First-principles data

| compound | symmetry | case | theory | remark | result | measured |
|---|---|---|---|---|---|---|
| Cu2ZnSnS3Se | P1 | P1 order with 50% unlike pairs | GGA-PBEsol | - | volume 20.2 Å³/atom | - |
| Au | Fm-3m | - | DFT-LDA | - | density of states within about 0.2 eV of the Fermi level 0.285 states/eV per atom; mean Fermi velocity 13.31 10⁵ m/s | - |
| cubic BAs | - | - | r2SCAN+D3(BJ) | - | volume 13.5 Å³/atom | volume = 13.63 Å³/atom (diffraction) |
| corundum-type In2O3 | R-3c, rhombohedral | (0001) in-plane biaxial strain of -1% | GGA-PBE | - | volume 13.1 Å³/atom | unstrained In2O3 (R-3c): volume = 12.61 Å³/atom (diffraction) |
| ordered In0.5Ga0.5As0.5Sb0.5 | R3m, rhombohedral | (0001) in-plane biaxial strain of +2% | PET-OMat-S (machine-learned potential) | - | energy relative to the unstrained cell 6.248 meV/atom; mean in-plane stress, positive in tension 1.602 GPa | - |
| AlPNAs | P-6m2 | - | PBE+D3(BJ) | - | energy of formation 0.62 eV/atom | - |
| ordered Cd0.5Zn0.5S0.75Se0.25 | P3m1, trigonal | - | PBE0@PBE | - | calculated band gap 2.95 eV | - |
| ordered Mg2Ge0.5Si0.5O4 | P3m1, trigonal | +0.8% [0001] uniaxial strain | r²SCAN | - | calculated smallest direct gap 4.689 eV | - |
| TiSiC2 | P3m1, trigonal | (11-20) in-plane biaxial strain of +0.8% | HSE | - | calculated band gap 1.69 eV | - |
| ordered CsCl0.5Br0.5 | P4/mmm, tetragonal | (001) in-plane biaxial strain of +3.6% | GW (G0W0 from LDA) | - | calculated smallest direct gap 6.861 eV | - |
| rocksalt InN | - | - | GFN1-xTB (tight binding) | without LO-TO splitting | top optical phonon 256 cm-1 | InN (F-43m): highest zone-centre phonon = 457 cm⁻¹ (film, Raman scattering) |
| ordered SnS1.5Se0.5 | - | nanosheet | HSEsol | - | calculated smallest direct gap 1.866 eV | - |